First-principles data

Formula; Space group; System; observed; Functional; Remark; Result
InLiO; Pmmm, #47; at a pressure of 15 GPa; -; PBEsol; -; "ρ 6.659 g cm⁻³; avg. NN distance r_NN 2.050 Å; average nearest-neighbor distance at the 2-coordinate Li site 1.990 Å"
Sc₅AlN₆; P31m, #157; -; -; PBEsol; without LO-TO splitting; highest optical phonon frequency at Γ 662 cm-1
W2Mo2S5Se3; -; sheet, +2.4% uniaxial strain in its plane, at right angles to a shortest lattice vector; -; MS2; doubtful; E_vac − E_CBM 3.99 eV
Ga2AlPAs2; Imm2; -; -; MACE-MPA-0 (machine-learned potential); -; volume 22.6 Å³/atom
ordered In₀.₄Ga₀.₂Al₀.₄P; R3m, #160; +2.4% [11̄00] uniaxial strain; -; PBEsol; -; minimum optical phonon frequency ω_min at the Γ point (imaginary modes negative) 41.79 cm-1
TiWAgCu2; I4mm; -; -; rev-vdW-DF2; -; volume 14.6 Å³/atom
AgGaSSe; I2₁2₁2₁, #24; -; -; PBEsol; -; volume 22.7 Å³/atom
ordered Ta₀.₅Nb₀.₅WS₄; Pmm2, #25; -; -; r2SCAN; doubtful: it includes the strain energy of another functional's geometry; formation enthalpy -1.01 eV per atom
Hf2Ti2Si3Ge; Pm; -; -; WC; -; average DOS within approximately ±0.2 eV of the Fermi level 0.319 states/eV per atom
InAlSe2; Cm; +2% uniaxial strain along [100]; -; PBE+D3(BJ); -; "hole effective mass (harmonic mean over directions) 0.307 m_e; strain energy per atom 1.815 meV/atom; uniaxial tensile stress (negative in compression) 1.273 GPa"
ZnSnO₃; R32, #155; ε_biax = +2% in the (0001) plane; unstrained ZnSnO3 (R-3): band gap = 3.7 eV (powder, optical absorption); PBEsol+D3; -; theoretical smallest direct gap 1.048 eV
Fe2CrMoO8; C2/m; -; -; PBE+U; -; magnetic moment 0.67 μB per atom
Sn₃S₄Se₂; -; 2D slab, constrained to the Mo₃S₄Se₂ lattice; -; PBE; doubtful; average DOS within approximately ±0.2 eV of the Fermi level 0.377 states/eV per atom
Cs₄HfSnI₁₂; R3̄m, #166; -; -; PBEsol; doubtful: it includes the strain energy of another functional's geometry; formation enthalpy -1.30 eV per atom
CdI2-type FeCl₂; -; ε_biax = -2% in the (0001) plane; unstrained FeCl2 (lawrencite, R-3m): density = 3.22 g/cm³ (X-ray cell); rev-vdW-DF2; -; "lattice constant a 3.403 Å; lattice parameter c 5.903 Å; ρ 3.555 g cm⁻³; avg. NN distance r_NN 2.435 Å; min. Cl–1NN distance 2.435 Å; longest Cl–neighbour distance in the first coordination sphere 2.435 Å"
Mg2Zn2SeTe3; Pm; -; -; PBE+D3; -; theoretical smallest direct gap 0.836 eV
V₂MoReS₈; -; 2D slab, uniaxial ΔL/L_0 = +1.5% along the in-plane direction orthogonal to a shortest lattice vector; -; r2SCAN; -; E_vac − E_F 5.90 eV
In₃Sn; I4/mmm, #139; -; -; AM05; -; "average DOS within approximately ±0.2 eV of the Fermi level 0.425 states/eV per atom; average band velocity magnitude at E_F 12.01 10⁵ m/s"
Ba₃Ti₂SnO₉; Cmmm, #65; at a pressure of 10 GPa; -; PBE; -; volume 12.8 Å³/atom
antifluorite K2PtCl6; Fm-3m; -; -; HSE06@PBE; -; theoretical band-gap energy 3.15 eV
B2 CoGa; -; -; -; r2SCAN; -; bulk modulus B_0 202 GPa
Pb₂HgI₆; P3m1, #156; -; -; LDA; -; hole effective mass (harmonic mean over directions) 0.946 m_e
ordered Ta₀.₇₅Nb₀.₂₅NO; Cm, #8; ε_biax = +1% in the (001) plane; -; r2SCAN; -; "longest Ta–neighbour distance in the first coordination sphere 2.394 Å; perpendicular strain ε_⊥ along the (001) normal -0.567 %"
ordered SnSi₂.₅Ge₂.₅C; R3m, #160; -; -; PET-MAD-S 1.6 (machine-learned potential); -; volume 19.8 Å³/atom
SnSi₅; P3m1, #156; -; -; PBE; -; minimum optical phonon frequency ω_min at the Γ point (imaginary modes negative) 71.09 cm-1
ordered NaTa₀.₅Nb₀.₅P₂; C2/m, #12; -; -; PBE; -; "ρ 4.788 g cm⁻³; avg. NN distance r_NN 2.628 Å; lattice constant a 14.77 Å; b-axis lattice constant 3.510 Å; lattice parameter c 5.988 Å; lattice angle β of the conventional cell 97.40 deg"
ordered InP₀.₅Sb₀.₅; R3m, #160; -; -; PET-MAD-S 1.6 (machine-learned potential); -; formation enthalpy -0.24 eV per atom
Hg₃SeTe₂; P3m1, #156; -; -; PBEsol; -; volume 32.6 Å³/atom
cubic perovskite CsSnF₃; -; -; -; PBEsol; -; bulk modulus B_0 48 GPa
CoFe; C2/m, #12; -; CoFe (Pm-3m): volume = 11.66 Å³/atom (diffraction); EAM (force field); -; volume 11.4 Å³/atom
ordered InSe₀.₅S₀.₅; P3̄m1, #164; -; -; GW (G0W0@PBE); -; theoretical band-gap energy 1.22 eV
TaNbN2; P-3m1; -; -; PBE; -; average DOS within approximately ±0.2 eV of the Fermi level 0.203 states/eV per atom